At the PBEsol level, cuprite (Cu2O) (remark: doubtful) shows a bulk modulus K of 130 GPa. Experiment gives it a bulk modulus of 112 GPa (cuprite, simple cubic, quoted earlier experiment).

At the PBE level, Al1 As1 (biaxial ε_∥ = +0.5%, (001) plane) (remark: without LO-TO splitting) shows a highest optical phonon frequency at Γ of 344 cm-1. Experiment gives unstrained Al1 As1 (zinc blende, F-43m) a highest zone-centre phonon of 363 cm⁻¹ (Raman).

According to AM05, ordered Sc0.5In0.5N (space group P3m1) has an effective mass of electrons of 0.20 m_0.

According to optB88-vdW, ordered NiGe0.25Si0.75 (space group P2_1) has a mean atomic volume of 12.8 Å^3/atom.

At the LDA level, CuAu-ordered In0.5Ga0.5Sb (remark: without LO-TO splitting) shows a highest optical phonon frequency at Γ of 205 cm-1.

At the r2SCAN level, In2GaAlSe6 (space group R3) shows a formation energy from the elements of -0.67 eV atom⁻¹.

According to PBEsol, Co1 Rh1 (space group R-3m) has a DOS within ~0.2 eV of E_F of 1.290 states/eV per atom, an avg. Fermi velocity v_F of 3.456 10⁵ m/s, a spin polarisation near the Fermi level of -13.79 % and a largest on-site spin moment of 1.670 Bohr magnetons.

At the PBE+U level, Ca2FeF6 (space group Cmce) shows a mean atomic volume of 13.5 Å^3/atom.